trigonal NaAgCl2 (No. 164), (0001) biaxial strain, ε_∥ = -2.25%, ε_⊥ = 0; GGA-PBEsol; ΔE vs. the undeformed cell 6.510 meV atom⁻¹; half-trace of the in-plane stress tensor (compression negative) -2.072 GPa
V3Mn3Sn2 (Amm2); GGA-PBEsol; maximum first-shell Mn–neighbour separation r_max 2.795 Å
rhombohedral ordered PbS0.75Se0.25 (No. 166), (0001)-plane biaxial strain: -1.5%; HSE; computed bandgap energy 0.40 eV
WTiMo2Te8 (Pmm2), -1.5% uniaxial strain along [100]; rev-vdW-DF2; near-Fermi-level density of states (DOS, window half-width ≈ 0.4 eV) 0.458 states/eV per atom; ΔE vs. the undeformed cell 1.744 meV atom⁻¹; uniaxial tensile stress (negative in compression) -1.149 GPa
cubic CrMn2Sn (No. 225), lattice parameters set to WMn2Sn values; GGA-PBE (remark: doubtful); nearest-neighbor distance averaged over all atoms 2.638 Å; average distance from the Cr site to its 8 nearest neighbors 2.638 Å
trigonal YScAl2O6 (No. 164), (10-10)-plane biaxial strain: +1%; GGA-PBE; lattice constant c 11.68 Å; mass per unit volume 4.128 g/cm^3; nearest-neighbor distance averaged over all atoms 1.944 Å; shortest center-to-vertex distance in the Al coordination polyhedron 1.860 Å; maximum first-shell Al–neighbour separation r_max 1.945 Å; strain along the (10-10) plane normal -0.954 %
hexagonal zinc monosulfide; AM05; c33 146.4 GPa; c44 29.19 GPa; vs measured: C33 = 140 GPa (single crystal, ultrasonic), C44 = 29 GPa (single crystal, ultrasonic)
tetragonal SrFe2TiO6 (No. 123); r²SCAN; lattice parameter a 3.807 Å; lattice constant c 7.410 Å; mass per unit volume 5.305 g/cm^3; nearest-neighbor distance averaged over all atoms 2.013 Å
orthorhombic SbVO4 (No. 65), lattice parameters set to SbNbO4 values; HSE03; magnetization M 0.32 μB per atom
Mn2AgZn (P4/mmm); SevenNet-0 (machine-learned potential) (remark: doubtful: it relaxed to a cell whose proportions differ from the given one's by over 8%); atomic volume 15.1 Å3/atom
tetragonal BaSnO2S (No. 123), at 4 GPa; GGA-PBE (remark: doubtful); near-Fermi-level density of states (DOS, window half-width ≈ 0.2 eV) 0.073 states/eV per atom
tetragonal LaAgSb2 (No. 129), (100) biaxial strain, ε_∥ = +2.4%, ε_⊥ = 0; r²SCAN; nearest-neighbor distance averaged over all atoms 3.073 Å; shortest center-to-vertex distance in the Sb coordination polyhedron 2.900 Å; maximum first-shell Sb–neighbour separation r_max 3.506 Å
bcc cobalt metal; LDA; atomic volume 10.2 Å3/atom; vs measured: Co (Fm-3m): volume = 11.13 Å³/atom (diffraction)
HfNCl (R-3m), +1.6% biaxial strain in the (0001) plane; PBE+D3(BJ); atomic volume 17.3 Å3/atom
FeCo2 (I4/mmm); GGA-PBE; mass per unit volume 8.600 g/cm^3; nearest-neighbor distance averaged over all atoms 2.457 Å; lattice parameter a 2.494 Å; lattice constant c 10.78 Å; average distance from the Co site to its 12 nearest neighbors 2.497 Å
CuCl (copper monochloride), two-dimensional structure; GGA-PBEsol; computed minimum direct energy gap 1.415 eV